crystal; space group; case; method; result; experiment
SnAu2Ba2; C2/c; -; r²SCAN; average volume per atom 30.3 Å³ per atom; -
CH2ClI; Pna21; -; r²SCAN+D3(BJ); average volume per atom 19.8 Å³ per atom; volume = 20.71 Å³/atom (180 K, diffraction)
SnCuPd2; P4/mmm; -; LDA; formation energy from the elements -0.39 eV/atom; -
Sb4SSe3Te2; R3m; -3% biaxial strain in the (0001) plane, other dimensions held; rev-vdW-DF2; "E_strained − E_unstrained 18.86 meV per atom; mean in-plane normal stress in the tension-positive convention -3.746 GPa"; -